We ran GGA-PBEsol on SrZnPF [P4/nmm, No. 129] and found that its lowest optical phonon at the zone centre (negative if imaginary) is 78.01 cm⁻¹. We ran PET-OMat-S (machine-learned potential) on ordered W0.5Mo0.5N [P6_3/mmc, No. 194] (biaxially strained by +1.5% in the (0001) plane) (remark: without LO-TO splitting) and found that its top optical phonon is 571 cm-1. When ordered Mg0.25Zn0.75S [P3m1, No. 156] (biaxially strained by +1.5% in the (0001) plane) is calculated with GGA-PBEsol, the energy relative to the unstrained cell is 3.830 meV/atom and the mean in-plane stress, positive in tension is 2.007 GPa. When CSi3 [P3m1, No. 156] (biaxially strained by -1.2% in the (0001) plane) is calculated with GGA-PBE, the calculated band gap is 0.00 eV. We ran PBE+D3(BJ) on HfSnNbS6 [P3m1] and found that its volume is 20.7 Å³/atom. We ran CHGNet 0.3.0 (machine-learned potential) on H4Pb2CuO4Cl2 [P4mm, No. 99] (biaxially strained by +2% in the (001) plane) and found that its volume is 15.6 Å³/atom. Experimentally, unstrained H4Pb2CuO4Cl2 (P4mm) has a volume of 14.63 Å³/atom (diffraction). When Hf2VN3 [P2_1/m, No. 11] (spin-restricted) is calculated with GGA-PBEsol, the calculated band gap is 0.00 eV. We ran MACE-MPA-0 (machine-learned potential) on Cs2GeCl6 [Fm-3m] and found that its energy of formation is -1.55 eV/atom. Experimentally, it has a formation enthalpy of -1451 kJ/mol, or -1.671 eV/atom (single crystal, 298 K). We ran GGA-PBEsol on ordered Hf0.5Zr0.25Ti0.25O2 [Pm, No. 6] (+4.5% (010) biaxial strain, out-of-plane dimension fixed) and found that its calculated smallest direct gap is 2.774 eV. We ran GGA-PBEsol on BaTiO3 [Amm2, No. 38] (biaxially strained by -1.6% in the (001) plane) and found that its energy relative to the unstrained cell is 7.836 meV/atom and its mean in-plane stress, positive in tension is -6.027 GPa. We ran r2SCAN meta-GGA on Ir11Ni [P-6m2, No. 187] and found that its density of states within about 0.4 eV of the Fermi level is 1.251 states/eV per atom. We ran GGA-PBE on ZrNb3Mo2N6 [P3m1] (+2.4% biaxial strain in the (0001) plane, other dimensions held) and found that its mean distance to the nearest neighbour is 2.246 Å, its shortest distance from Nb to its first shell of neighbours is 2.235 Å and its longest distance from Nb to its first shell of neighbours is 2.285 Å. We ran GGA-PBEsol on rutile MoO2 [P4_2/mnm, No. 136] (rutile-type starting structure) (remark: doubtful: the cell isn't fully relaxed) and found that its volume is 11.3 Å³/atom. Experiment gives MoO2 (P42/mnm) a volume of 11.02 Å³/atom (diffraction). When ScTiN2 [P3m1, No. 156] is calculated with PET-OMat-S (machine-learned potential), the energy of formation is -1.88 eV/atom. When TaNbBi2 [C2] is calculated with GGA-PBEsol, the energy of formation is 0.45 eV/atom. When a free-standing 2D crystal of ZrS2 is calculated with GGA-PBE, the calculated band gap is 1.20 eV. We ran GGA-PBEsol on FeNiB2 [I-4m2, No. 119] and found that its density is 7.256 g/cm³, its mean distance to the nearest neighbour is 1.939 Å, its lattice constant a is 2.926 Å, its lattice constant c is 14.55 Å and its mean distance from the Ni site to its 7 nearest neighbours is 2.152 Å. When cubic SnTiO3 [Pm-3m, No. 221] is calculated with PBE+U, the Poisson's ratio (Hill average) is 0.283, the longitudinal speed of sound in a polycrystal is 7.094 km/s, the transverse speed of sound in a polycrystal is 3.901 km/s and the elastic Debye temperature is 558.2 K. We ran GGA-PBEsol on InAlO3 [R32, No. 155] and found that its calculated band gap is 2.47 eV. We ran CHGNet 0.3.0 (machine-learned potential) on CdHgZnTe3 [Imm2, No. 44] (+3% (001) biaxial strain, out-of-plane dimension fixed) and found that its energy relative to the unstrained cell is 11.63 meV/atom and its mean in-plane stress, positive in tension is 1.771 GPa. When Sc4InBN6 [Cm, No. 8] is calculated with GGA-PBEsol, the density is 4.782 g/cm³, the mean distance to the nearest neighbour is 1.963 Å, the lattice constant a is 10.86 Å, the lattice constant b is 3.097 Å, the lattice constant c is 9.033 Å and the β of the conventional cell is 117.1 °. We ran GGA-PBE on Ag2PtH4 [I4/mmm, No. 139] and found that its density of states within about 0.2 eV of the Fermi level is 0.032 states/eV per atom. We ran GGA-PBEsol on VNbO4 [P-4m2, No. 115] and found that its energy of formation is -2.42 eV/atom. When ordered Hf0.5Ti0.5O2 [Pmmm, No. 47] (-3.6% [100] uniaxial strain, lateral dimensions fixed) is calculated with r2SCAN meta-GGA (remark: doubtful), the mean electron mass is 0.86 m_e. When wurtzite ZnS [P6_3mc, No. 186] (-2.4% (0001) biaxial strain, out-of-plane dimension fixed) is calculated with PET-OMat-S (machine-learned potential), the energy relative to the unstrained cell is 12.71 meV/atom and the mean in-plane stress, positive in tension is -4.399 GPa. When CrSiTe3 [R-3] is calculated with LDA (VWN), the largest spin moment on one atom is 3.027 μB. As measured, it has an ordered moment of 2.8 μB (rhombohedral van der Waals layered, single crystal, for Cr, 2 K, isothermal magnetization). When TaMo [Cmmm, No. 65] is calculated with GGA-PBE, the volume is 16.9 Å³/atom. We ran PW91 on WVO4 [I-4m2, No. 119] and found that its net moment is 0.42 μB/atom. We ran DFT-LDA on MoWO5 [I4mm, No. 107] (remark: doubtful: it includes the strain energy of another functional's geometry) and found that its energy of formation is -2.18 eV/atom. We ran GGA-PBE on 3R-AgNiO2 [R-3m, No. 166] and found that its calculated band gap is 0.00 eV. We ran GGA-PBE on Sn5C3Ge2 [R3m, No. 160] and found that its density is 6.026 g/cm³, its mean distance to the nearest neighbour is 2.378 Å, its lattice constant a is 3.606 Å, its lattice constant c is 56.87 Å and its mean distance from the Sn site to its first shell of neighbours is 2.744 Å. We ran GGA-PBEsol on PdPtCo2O4 [C2/m, No. 12] (biaxially strained by -3% in the (100) plane) and found that its density of states within about 0.2 eV of the Fermi level is 0.211 states/eV per atom and its mean in-plane stress, positive in tension is -14.46 GPa.